{"compound": "t-HfO₂", "experiment": "HfO2 (monoclinic, P21/c): thermal conductivity = 1.67 W/(m K) (311 K), thermal conductivity = 1.14 W/(m K); HfO2 (phase not stated): thermal conductivity = 1.7 W/(m K)", "method": "r²SCAN", "remark": "doubtful", "mean κ_lat (T = 300 K) [W/(m·K)]": 3.926, "lattice thermal conductivity perpendicular to the c axis at 300 K [W/(m·K)]": 4.203, "κph ∥ c at 300 K [W/(m·K)]": 3.372, "isotropic average of the lattice thermal conductivity tensor at 300 K in the absence of isotopic disorder [W/(m·K)]": 3.929}
{"compound": "Ta3NbC2", "space_group": "Pm", "method": "PET-OMAD-S (machine-learned potential)", "Hill-averaged shear modulus GH [GPa]": 101.8, "aggregate Young's modulus Y (VRH) [GPa]": 264.6, "polycrystalline Poisson's ratio ν (Hill average)": 0.300, "isotropic aggregate VP [km/s]": 5.161, "transverse wave speed cT in a polycrystalline solid [km/s]": 2.758, "Debye temperature derived from elastic moduli [K]": 383.8}
{"compound": "SrCaY₂Au₄Zn₄", "space_group": "C2/m", "system": "-2.4% biaxial strain in the (001) plane", "method": "MACE-MPA-0 (machine-learned potential)", "remark": "without LO-TO splitting", "highest Γ-point phonon frequency [cm⁻¹]": 168}
{"compound": "KLiGa₂S₄", "space_group": "I4̄", "method": "LDA", "remark": "doubtful: it includes the strain energy of another functional's geometry", "ΔEf [eV per atom]": -1.05}
{"compound": "Au₅Ni", "space_group": "P4/mmm", "method": "HISS", "second-order elastic constant C33 [GPa]": 178.5, "second-order elastic constant C44 [GPa]": 49.95, "polycrystalline Poisson's ratio ν (Hill average)": 0.393, "isotropic aggregate VP [km/s]": 3.382, "transverse wave speed cT in a polycrystalline solid [km/s]": 1.419, "Debye temperature derived from elastic moduli [K]": 188.6}
{"compound": "IrSi", "space_group": "P4/nmm", "experiment": "IrSi (Pnma): volume = 13.99 Å³/atom (diffraction)", "method": "r²SCAN", "volume [Å^3/atom]": 13.8}
{"compound": "NiB₂", "space_group": "Pmmn", "method": "HSE06", "density of states within about 0.2 eV of the Fermi energy [states/eV per atom]": 0.210}
{"compound": "Hf₂N₂Se", "space_group": "P6₃/mmc", "system": "+0.75% biaxial strain in the (0001) plane", "method": "PET-OMat-S (machine-learned potential)", "strain energy per atom [meV per atom]": 1.798, "average in-plane stress (tensile positive) [GPa]": 2.602}
{"compound": "Pd₅CdAs", "space_group": "P4/mmm", "method": "vdW-DF-C09", "density of states within about 0.2 eV of the Fermi energy [states/eV per atom]": 0.336}
{"compound": "Sr₂MgO₂ClBr", "space_group": "I4mm", "method": "DD-PBE0", "theoretical direct band gap [eV]": 6.799}
{"compound": "ReWSe₃Te", "space_group": "P3m1", "method": "HSE06+D3(BJ)", "density of states within about 0.2 eV of the Fermi energy [states/eV per atom]": 0.339}
{"compound": "Si₇Ge₉", "space_group": "P3m1", "system": "+2.4% uniaxial strain along [0001]", "method": "GGA-PBEsol", "strain energy per atom [meV per atom]": 6.638, "σ (uniaxial, tension positive) [GPa]": 4.083}
{"compound": "InGa₂", "space_group": "Fd3̄m", "method": "GGA-PBEsol", "remark": "without LO-TO splitting", "highest Γ-point phonon frequency [cm⁻¹]": 213}
{"compound": "cubic BaZrO3", "space_group": "Pm-3m", "system": "-1% uniaxial strain along [001]", "experiment": "unstrained BaZrO3 (cubic perovskite, Pm-3m): smallest direct gap = 4.89 eV (UV-visible transmittance)", "method": "B3PW91", "theoretical direct band gap [eV]": 5.173}
{"compound": "Li2ZnGeTe4", "space_group": "I-42m", "method": "HSE06", "theoretical VBM–CBM gap [eV]": 1.21}
{"compound": "NbW2S4Te2", "space_group": "Cm", "system": "at 3 GPa", "method": "rVV10", "frequency of the lowest Γ-point optical mode (negative values denote imaginary frequencies) [cm⁻¹]": 78.20}
{"compound": "BaZn₃Al", "space_group": "I4mm", "method": "PET-OMat-S (machine-learned potential)", "remark": "without LO-TO splitting", "highest Γ-point phonon frequency [cm⁻¹]": 227}
{"compound": "TiCoGe", "space_group": "P6̄2m", "method": "rVV10", "spin polarization ratio near the Fermi energy [%]": 13.74, "highest spin magnetic moment among all atomic sites [μB]": 0.281}
{"compound": "Ta₂Ni₂Sn", "space_group": "Cmmm", "method": "PET-OMat-S (machine-learned potential)", "Hill-averaged shear modulus GH [GPa]": 64.38, "aggregate Young's modulus Y (VRH) [GPa]": 171.2, "polycrystalline Poisson's ratio ν (Hill average)": 0.329, "isotropic aggregate VP [km/s]": 4.469, "transverse wave speed cT in a polycrystalline solid [km/s]": 2.254, "Debye temperature derived from elastic moduli [K]": 300.7}
{"compound": "BaSrBi₁₀", "space_group": "C2/m", "system": "+2.25% shear strain between [010] and [100]", "method": "PET-OMat-S (machine-learned potential)", "remark": "doubtful: it relaxed to a cell whose proportions differ from the given one's by over 8%; without LO-TO splitting", "highest Γ-point phonon frequency [cm⁻¹]": 97}
{"compound": "BaCN₂", "space_group": "R3̄m", "system": "+0.5% biaxial strain in the (0001) plane", "method": "evGW0@r²SCAN", "theoretical direct band gap [eV]": 5.776}
{"compound": "ScInN₂", "space_group": "R3̄m", "method": "GGA-PBEsol", "Debye temperature derived from elastic moduli [K]": 594.5}
{"compound": "La3N2S", "space_group": "P-3m1", "method": "PBEsol+D3(BJ)", "ΔEf [eV per atom]": -1.83}
{"compound": "MgAu₂SiSe₄", "space_group": "Pmn2₁", "method": "HSE06", "remark": "without LO-TO splitting", "highest Γ-point phonon frequency [cm⁻¹]": 435}
{"compound": "Mg2Hg2S3Te", "space_group": "Cmmm", "method": "GGA-PBEsol", "density of states within about 0.2 eV of the Fermi energy [states/eV per atom]": 0.231, "Hill-averaged shear modulus GH [GPa]": 28.04, "aggregate Young's modulus Y (VRH) [GPa]": 74.42, "polycrystalline Poisson's ratio ν (Hill average)": 0.327, "isotropic aggregate VP [km/s]": 4.061, "transverse wave speed cT in a polycrystalline solid [km/s]": 2.058}
{"compound": "Y7InO12", "space_group": "Pm", "method": "r²SCAN+rVV10", "remark": "doubtful", "hole conductivity effective mass (directional harmonic mean) [mₑ]": 2.299}
{"compound": "BaMg₂CdGa", "space_group": "I4mm", "method": "AM05", "ΔEf [eV per atom]": -0.25}
{"compound": "Zn₂TiSnO₆", "space_group": "R3", "system": "on the lattice of Zn2HfSnO6", "method": "GGA-PBEsol", "theoretical VBM–CBM gap [eV]": 2.31}
{"compound": "VP", "space_group": "P6̄m2", "experiment": "VP (P63/mmc): formation enthalpy = -255.2 kJ/mol (298 K, relative to red phosphorus)", "method": "GGA-PBEsol", "ΔEf [eV per atom]": -0.91}
{"compound": "ScMo5", "space_group": "P4/mmm", "method": "HSE06", "theoretical VBM–CBM gap [eV]": 0.00}
{"compound": "Ga₂AlBAs₄", "space_group": "P3m1", "method": "PET-OMat-S (machine-learned potential)", "ΔEf [eV per atom]": -0.12}
{"compound": "Mn₂Co₃Tl", "space_group": "Cmmm", "method": "BEEF-vdW", "density of states within about 0.2 eV of the Fermi energy [states/eV per atom]": 1.044, "spin polarization ratio near the Fermi energy [%]": -1.90, "highest spin magnetic moment among all atomic sites [μB]": 3.109}